Simulation summary

We ran SevenNet-0 (machine-learned potential) on ordered Mg0.8Cd0.2S in I-4m2 and found that its cell volume per atom is 24 Å^3/atom.
When intermetallic PdAuAgBi in R-3m (external pressure of 5 GPa) is calculated with DFT (r2SCAN), the cell volume per atom is 19 Å^3/atom.
When ZrSiO4 in F-43m is calculated with MACE-MPA-0+D3(BJ) (machine-learned potential), the cell volume per atom is 24 Å^3/atom. Measurements on ZrSiO4 (I41/amd) find a volume of 10.90 Å³/atom (diffraction).
When Ta3VS10 (tantalum vanadium sulfide) in Cm is calculated with DFT (PBEsol), the cell volume per atom is 25 Å^3/atom.
When rock-salt ScS (-1% equibiaxial strain in (001)) is calculated with SCAN, the cell volume per atom is 17 Å^3/atom. When unstrained ScS (Fm-3m) is measured, the volume is 17.23 Å³/atom (diffraction).
We ran Stillinger-Weber (force field) on Cd2HgS3 (cadmium mercury sulfide) in I-4m2 (+2% equibiaxial strain in (001)) and found that its cell volume per atom is 25 Å^3/atom.
When In3Cu5O4 (indium copper oxide) in Pm is calculated with DFT (PBEsol), the cell volume per atom is 15 Å^3/atom.
When Sr2PdZnSi6 (strontium palladium zinc silicide) in Cm (external pressure of 20 GPa) is calculated with PET-OMat-S (machine-learned potential), the cell volume per atom is 16 Å^3/atom.
We ran WC on Mg4PCl5 in P-62m and found that its cell volume per atom is 24 Å^3/atom.
When t-Te (+1.2% equibiaxial strain in (0001)) is calculated with PET-OMAD-S+D3(BJ) (machine-learned potential) (remark: doubtful: it relaxed to a cell whose proportions differ from the given one's by over 8%), the cell volume per atom is 30 Å^3/atom. Experimentally, unstrained Te (P3121) has a volume of 33.94 Å³/atom (diffraction).
We ran PET-OMAD-S (machine-learned potential) on PbSnSeTe in R3m and found that its cell volume per atom is 30 Å^3/atom.
We ran PBE+D3(BJ) on WNbS4 in P-6m2 and found that its cell volume per atom is 18 Å^3/atom.